Simulation summary

[r²SCAN+rVV10] LiBiTiO4 (P2_1/c, no. 14): electron effective mass = 1.03 electron masses
[r²SCAN+U+rVV10] Cr(HF2)3 (R-3, no. 148) (remark: the magnetic order is undecided): magnetic moment = 0.30 μB per atom
[r²SCAN+rVV10] BiBS3 (0001) surface (R-3, no. 148): ionization energy = 6.37 eV
[r²SCAN+rVV10] Li2LuBiTe4 (P2/m), (001) surface: surface energy = 0.34 J/m²
[r2SCAN] orthorhombic beryllium silicon nitride (Pna2_1, no. 33): theoretical least direct gap = 5.96 eV
[r2SCAN] SmPaO4 (I4_1/amd, no. 141): bulk modulus = 208 GPa
[r²SCAN+rVV10] Mg3In2Cl8 (R-3m): volume = 27.1 Å³ per atom
[HSE06] NaLaBe4N4 (I422, no. 97): theoretical band gap = 2.93 eV
[r2SCAN] Ni4As3P2 (10-10) surface (P-6m2, no. 187), spin-unpolarized: surface energy = 0.89 J/m²
[r²SCAN+rVV10] Ge15P8Te3Se (Pm-3n, no. 223): energy above competing phases = 29 meV/atom
[r2SCAN] Hf2Co3Ga (P63/mmc): density = 11.70 g/cm³, energy above competing phases = 74 meV/atom, cohesive energy = 5.32 eV/atom, states at Fermi level = 0.41 per eV per atom
[PBEsol ΔSCF, scaled to measurement] strontium calcium orthosilicate (P2_1/c, no. 14), site: Sr: estimated energy of Ce³⁺'s lowest 4f-5d absorption = 3.87 eV
[r²SCAN+rVV10] CeThO4 (P6_3mc, no. 186): shear modulus = 76 GPa, Young's modulus = 200 GPa
[optB86b-vdW] Ru11BrClO47 (P1, no. 1): density = 3.45 g/cm³, energy above competing phases = 47 meV/atom
[r²SCAN+rVV10] LiCd2AlS4 (P2_1, no. 4): volume = 22.2 Å³ per atom
[r2SCAN] TiTa2Bi (001) surface (P4/nmm, no. 129): work function = 4.14 eV
[DD-RSH-CAM with spin-orbit coupling] Ca3BiI3 (P21/m): theoretical excess of the least direct gap over the band gap by DD-RSH-CAM = 0.00 eV
[r2SCAN] TlSbO4 (P2_1/c, no. 14): volume = 12.9 Å³ per atom
[r²SCAN+rVV10] Ba3H2Si2O6 (R-3m): formation energy = -2.70 eV per atom
[HSE06] Li4TaSb11O32 (Fmmm, no. 69): formation energy = -1.58 eV per atom
[r²SCAN+rVV10] In4Al5Sb9 (100) surface (I-4m2, no. 119): surface energy = 0.67 J/m²
[r2SCAN] Ni9Si2As (P4/mmm): magnetic moment = 0.00 μB per atom
[a fit to the RPA's screening (on r²SCAN's bands)] carbon dioxide (P4_2/mnm, no. 136): inverse range of the screening = 1.42 Å⁻¹
[r2SCAN] CoRhGa2 (P4/mmm, no. 123): largest atomic moment = 0.98 μB, magnetisation = 0.00 T, size of the spin polarisation at Fermi level = 0.00 %, lead of parallel spins over the best other order = -7 meV per magnetic atom